Formula & Space group & Case & Functional & Remark & Result & experiment \\
\hline
Rh2In3 & P-3m1 & (0001) surface, 16.4 Å film & r2SCAN & - & density of states within about 0.2 eV of the Fermi energy 0.486 states/eV per atom & - \\
TiNb$_3$C$_2$As$_2$(11$\bar{2}$0) slab & P3m1, trigonal & slab thickness = 6.5 Å & r2SCAN & - & density of states within about 0.2 eV of the Fermi energy 0.492 states/eV per atom & - \\
NbMnAs (niobium manganese arsenide) & P$\bar{6}$2m, hexagonal & (10$\bar{1}$0) surface plane, slab thickness = 22.3 Å & PBEsol & not the ground state; doubtful & density of states within about 0.2 eV of the Fermi energy 0.714 states/eV per atom; spin polarization around the Fermi energy -6.35 %; largest on-site spin moment 2.937 μ_B & - \\
CoCuSn2 & P-6m2 & (11-20) surface, 10.0 Å film & HSE06 & - & density of states within about 0.2 eV of the Fermi energy 0.295 states/eV per atom; spin polarization around the Fermi energy 0.49 %; largest on-site spin moment 1.941 μ_B & - \\
Ag2Sn & I4/mmm & (100) surface, 3.6 Å film & r2SCAN+SOC & doubtful & density of states within about 0.2 eV of the Fermi energy 0.587 states/eV per atom & - \\
TaCo$_2$In intermetallic & Fm$\bar{3}$m, cubic & - & PBEsol & - & density of states within about 0.2 eV of the Fermi energy 0.446 states/eV per atom; average v$_F$ 2.813 10⁵ m/s; spin polarization around the Fermi energy 8.57 %; largest on-site spin moment 0.997 μ_B & - \\
CaPtAuAl$_2$ intermetallic & P4/nmm, tetragonal & (100) surface plane, slab thickness = 4.3 Å & r2SCAN+SOC & doubtful & density of states within about 0.2 eV of the Fermi energy 0.409 states/eV per atom & - \\
Fe$_5$Ir$_4$ intermetallic & I4/mmm, tetragonal & - & PBEsol & - & density of states within about 0.2 eV of the Fermi energy 1.361 states/eV per atom; spin polarization around the Fermi energy 4.61 %; largest on-site spin moment 1.946 μ_B & - \\
TaWO$_4$ (tantalum tungsten oxide) & - & film, in (100) orientation,, approximately 8 Å in thickness, {001}-oriented in the parent tetragonal frame, molybdenum in place of the outermost tantalum & r2SCAN & - & density of states within about 0.2 eV of the Fermi energy 0.253 states/eV per atom & - \\
TaRhCoZn intermetallic & I$\bar{4}$m2, tetragonal & - & r2SCAN & - & density of states within about 0.2 eV of the Fermi energy 0.337 states/eV per atom; average v$_F$ 5.562 10⁵ m/s & - \\
Ba2InO4 & I4/mmm & (001) surface, 6.6 Å film & SG4 & - & density of states within about 0.2 eV of the Fermi energy 1.475 states/eV per atom & - \\
Ag$_2$Al intermetallic & P2$_1$/m, monoclinic & (010) surface plane, slab thickness = 10.4 Å & HISS & doubtful & density of states within about 0.2 eV of the Fermi energy 0.233 states/eV per atom & - \\
DyPd2Sn & Fm-3m & - & PBEsol+SOC & - & density of states within about 0.2 eV of the Fermi energy 2.007 states/eV per atom; largest on-site spin moment 4.587 μ_B; largest orbital moment magnitude on any atom 2.994 μ_B & ordered moment 6.7 μB (L2_1 (Heusler), for Dy) \\
TaWMo2 & Immm & (010) surface, 4.5 Å film & r2SCAN+SOC & - & density of states within about 0.2 eV of the Fermi energy 1.228 states/eV per atom & - \\
PdPt$_3$Ge$_2$ (palladium platinum germanide) & Pmc2$_1$, orthorhombic & (110) surface plane, slab thickness = 9.9 Å & HSE06 & - & density of states within about 0.2 eV of the Fermi energy 0.268 states/eV per atom & - \\
WRhPtNi & I-4m2 & (100) surface, 3.8 Å film & HSE06 & - & density of states within about 0.2 eV of the Fermi energy 0.736 states/eV per atom & - \\
full-Heusler HfNi2Sn & Fm-3m & - & r2SCAN+rVV10 & - & density of states within about 0.2 eV of the Fermi energy 0.490 states/eV per atom; average v$_F$ 4.208 10⁵ m/s & - \\
LuCuCoP$_2$ (lutetium copper cobalt phosphide) & I$\bar{4}$m2, tetragonal & (100) surface plane, slab thickness = 3.8 Å & r2SCAN & - & density of states within about 0.2 eV of the Fermi energy 0.292 states/eV per atom & - \\
Ca3YZr2N6 & - & (010) film, about 10 Å thick ({11-20} on the underlying hexagonal axes), with Sr for the outermost Ca & r2SCAN & - & density of states within about 0.2 eV of the Fermi energy 0.554 states/eV per atom & - \\
TiSiSb & P4/nmm, tetragonal & - & r2SCAN+D3(BJ)-ATM & - & density of states within about 0.2 eV of the Fermi energy 0.422 states/eV per atom & - \\
Ni2 P2 Tm1 & I4/mmm, tetragonal & - & PBEsol+U & - & density of states within about 0.2 eV of the Fermi energy 0.442 states/eV per atom; spin polarization around the Fermi energy -4.96 %; largest on-site spin moment 1.051 μ_B & - \\
NiCuIn$_4$ intermetallic & - & film, in (101) orientation,, t$_{film}$ ≈ 7 Å, surface ∥ parent {111}_cubic, outermost In → Al & PBEsol & - & density of states within about 0.2 eV of the Fermi energy 0.330 states/eV per atom & - \\
BaSc$_2$As$_2$ (barium scandium arsenide) & I4/mmm, tetragonal & (101) surface plane, slab thickness = 4.2 Å & PBEsol & - & density of states within about 0.2 eV of the Fermi energy 1.556 states/eV per atom & - \\
TiTaFeCo intermetallic & F$\bar{4}$3m, cubic & - & PBEsol+SOC & - & density of states within about 0.2 eV of the Fermi energy 0.848 states/eV per atom; largest on-site spin moment 1.048 μ_B; largest orbital moment magnitude on any atom 0.061 μ_B & - \\
Ta8Ru & I4/mmm & - & LDA & - & density of states within about 0.2 eV of the Fermi energy 1.012 states/eV per atom & - \\
Sr$_2$PdAl intermetallic & R3m, rhombohedral & (11$\bar{2}$0) surface plane, slab thickness = 17.4 Å & SG4 & - & density of states within about 0.2 eV of the Fermi energy 0.798 states/eV per atom & - \\
Pd$_8$Sn intermetallic & I4/mmm, tetragonal & (110) surface plane, slab thickness = 5.9 Å & TM & - & density of states within about 0.2 eV of the Fermi energy 1.217 states/eV per atom & - \\
TiCo2Sn & P4/mmm & - & LDA & - & density of states within about 0.2 eV of the Fermi energy 0.988 states/eV per atom; average v$_F$ 1.945 10⁵ m/s; spin polarization around the Fermi energy -13.59 %; largest on-site spin moment 0.521 μ_B & TiCo2Sn (Fm-3m): ordered moment 1.03 μB (for Co, Moment per Co) \\
Mg2Y3In & P-3m1 & (11-20) surface, 10.6 Å film & rev-vdW-DF2 & - & density of states within about 0.2 eV of the Fermi energy 1.173 states/eV per atom & - \\
Ti2Sn & Cmcm & (001) surface, 6.6 Å film & r2SCAN+D3(BJ) & - & density of states within about 0.2 eV of the Fermi energy 1.678 states/eV per atom & - \\
CaCuSn & P4/nmm & (100) surface, 6.7 Å film & SOGGA & doubtful & density of states within about 0.2 eV of the Fermi energy 0.602 states/eV per atom & - \\
Mg$_2$Ag$_3$In intermetallic & P$\bar{3}$m1, trigonal & (11$\bar{2}$0) surface plane, slab thickness = 9.4 Å & LDA & doubtful & density of states within about 0.2 eV of the Fermi energy 0.403 states/eV per atom & - \\